DFT results

At the PBE0 level, cubic pyrochlore AgSbO3 shows a calculated lowest direct bandgap of 2.89 eV. Experiment gives it a band gap of 2.3 eV (powder, spectroscopic ellipsometry).
According to DFT-LDA, monoclinic Ti3Na2O7 (space group No. 11) has a calculated lowest direct bandgap of 3.18 eV. Experiment gives it an optical gap of 3.7 eV (pristine, undoped, UV-vis diffuse reflectance).
At the B3LYP level, reedmergnerite (NaSi3BO8) shows a calculated lowest direct bandgap of 7.39 eV.
According to HISS, spinel Sn3N4 (on the r2SCAN structure) has a calculated lowest direct bandgap of 2.45 eV. In the lab, it shows a band gap of 1.55 eV (γ, spinel).